Benchmark for C5HN9O4 (P21/c)

Volume
- calculated, r2SCAN+rVV10: 11.55 Å³/atom
- expt.: 12.03 Å³/atom (100 K, diffraction)